First-principles data

DFT (PBE) run on Li2FCl (#156) finished: formation energy = -2.32 eV per atom
rev-vdW-DF2 run on GeSb2Te4 (#160) finished: formation energy = -0.11 eV per atom [observed: GeSb2Te4 (phase not stated): formation enthalpy -92 kJ/mol, or -0.136 eV/atom]
r2SCAN+rVV10 run on PtTe (#166), nanosheet, 1 monolayer finished: formation energy = -0.24 eV per atom
PET-OMat-S+D3(BJ) (machine-learned potential) run on MoSTe (#186), nanosheet, 1 monolayer finished: formation energy = -0.48 eV per atom
DFT (PBE) run on B20 CrSi (remark: doubtful: it includes the strain energy of another functional's geometry) finished: formation energy = -0.27 eV per atom [observed: formation enthalpy -60.4 kJ/mol (298 K)]
SCAN run on Ti4N4SO (Cm) (remark: doubtful: it includes the strain energy of another functional's geometry) finished: formation energy = -1.77 eV per atom
DFT (PBEsol) run on In5P3As2 (#160) finished: formation energy = -0.20 eV per atom
MACE-MPA-0 (machine-learned potential) run on ZrMoS4 (#59) (remark: doubtful: it includes the strain energy of another functional's geometry) finished: formation energy = -1.01 eV per atom
PW91 run on B33 ZrNi (Cmcm) (remark: doubtful: it includes the strain energy of another functional's geometry) finished: formation energy = -0.50 eV per atom [observed: formation enthalpy -97.1 kJ/mol (powder, calorimetry)]
DFT (PBE) run on InAuNiSn (#156) (remark: doubtful: it includes the strain energy of another functional's geometry) finished: formation energy = -0.14 eV per atom
DFT (PBEsol) run on Ba2TaSnO6 (#225) finished: formation energy = -2.64 eV per atom
DFT (PBE) run on FeCo2 (#164) (remark: doubtful: it includes the strain energy of another functional's geometry) finished: formation energy = 0.06 eV per atom
MACE-MPA-0 (machine-learned potential) run on PdNb2O3S3 (#8) (remark: doubtful: it includes the strain energy of another functional's geometry) finished: formation energy = -1.30 eV per atom
SevenNet-0+D3(BJ) (machine-learned potential) run on TiSiO4 (#3) finished: formation energy = -2.91 eV per atom
DFT (PBEsol) run on MgSn2Pb2Se3Te2 (#8) (remark: doubtful: it includes the strain energy of another functional's geometry) finished: formation energy = -0.50 eV per atom
DFT (PBE) run on TiTaAlC (#164) finished: formation energy = -0.67 eV per atom